Computed values

Zr5Al3 (space group I4/mcm) was studied in GGA-PBEsol, where its crystal density equals 5.57 g cm⁻³, its decomposition energy (negative if stable) equals 53 meV/atom and its DOS at E$_{F}$ equals 1.38 per eV per atom. Experimentally, Zr5Al3 (phase not stated) has a density of 5.392 g/cm³ (X-ray density).

calcium indate (space group Fd$\bar{3}$m, no. 227) was studied in HSE, where its computed direct band gap equals 3.57 eV and its computed electronic band gap E$_{g}$ with SOC included equals 3.56 eV. In experiments on CaIn2O4 (orthorhombic, Pnma), the band gap is 3.88 eV (powder, diffuse reflectance).

Within GGA-PBEsol, Mn$_{2}$K$_{3}$O$_{8}$ (space group R$\bar{3}$m, no. 166) is found to have a volume of 15 A^3/atom.

Within r²SCAN, KZnAl2P3 (space group Ama2) is found to have a crystal density of 2.69 g cm⁻³, a decomposition energy (negative if stable) of 78 meV/atom and an atomisation energy per atom of 3.42 eV atom⁻¹.

PdLi$_{2}$Si (space group P4$_{2}$/mmc, no. 131) was studied in r²SCAN, where its electrical resistivity of a square nanowire 8 nm wide at 300 K (r2SCAN, with any SOC correction) equals 33.5 μΩ·cm, its electron Drude lifetime τ$_{D}$ at T = 300 K from r2SCAN, with spin–orbit correction if any equals 19.4 fs, its Ziman resistivity ρ$_{e}$-ph at T = 77 K (r²SCAN plus SOC correction, if any) equals 1.45 μΩ·cm, its unscreened plasma frequency (r2SCAN, spin-orbit corrected where applicable) equals 4.57 eV, its temperature coefficient of the phonon-limited resistivity at 300 K (r2SCAN, with any spin-orbit correction) equals 0.397 % per K and its r2SCAN electrical resistivity anisotropy ratio (max/min, including any SOC correction) equals 1.05.

Within r²SCAN, MnFe2B4 (space group Immm) is found to have a volume of 8 A^3/atom.

Zn$_{12}$NiTh (space group Fm$\bar{3}$c, no. 226) was studied in DFT-LDA, where its crystal density equals 8.98 g cm⁻³, its decomposition energy (negative if stable) equals -9 meV/atom and its DOS at E$_{F}$ equals 0.20 per eV per atom.

TaHgO$_{3}$ (space group P$\bar{4}$n2, no. 118) was studied in r²SCAN, where its net magnetic moment μ equals 0.0 μB per atom.